Computed values

1. Sc2Co2RuIr (C2/m, #12): DFT-PBEsol calculated band gap E_g 0.00 eV
2. InGaAl2N4 (C2/m, #12), at 4 GPa: DFT (LDA) calculated minimum direct band gap 2.155 eV
3. Cd4Zn2Se2Te3S (P1, #1), -1% biaxial strain in the (100) plane: MACE-MPA-0 (machine-learned potential) E(ε) − E(0) 1.551 meV atom⁻¹, mean biaxial stress (tension positive) -0.836 GPa
4. AuInAg2 (P4/mmm), on the lattice of AuInSn2: DFT (LDA) density of states within about 0.2 eV of the Fermi energy 0.390 states/eV per atom
5. LaHgO6I (P312, #149): r2SCAN+D3(BJ) calculated minimum direct band gap 2.430 eV
6. SrGaTlS4 (P4/nbm, #125): DFT-PBEsol V/N 24.0 Å³/atom
7. MgRhZn (Imma, #74): WC density of states within about 0.2 eV of the Fermi energy 0.396 states/eV per atom
8. YVO4 (I41/amd), -4.5% biaxial strain in the (001) plane: DFT-r2SCAN (remark: without LO-TO splitting) top zone-centre optical mode 977 cm^-1; vs experiment: unstrained YVO4 (I41/amd): highest zone-centre phonon = 892 cm⁻¹ (Raman scattering)
9. ZnSnSSe (P2/m, #10): PET-OMAD-S (machine-learned potential) E_f -0.43 eV per atom
10. C (Fd-3m), +1.2% biaxial strain in the (110) plane: CAM-B3LYP calculated band gap E_g 8.55 eV; vs experiment: unstrained C (diamond, Fd-3m): band gap = 5.45 eV
11. full-Heusler NbFe2Al (Fm-3m), -1% biaxial strain in the (110) plane: OFR2 E(ε) − E(0) 4.186 meV atom⁻¹, mean biaxial stress (tension positive) -4.969 GPa
12. AgIn5S4Se4 (P-42m): PET-OMat-S (machine-learned potential) G_Hill 13.46 GPa, Hill-averaged Young's modulus 34.42 GPa, C11 38.95 GPa, C12 24.48 GPa, C13 18.36 GPa, C33 34.61 GPa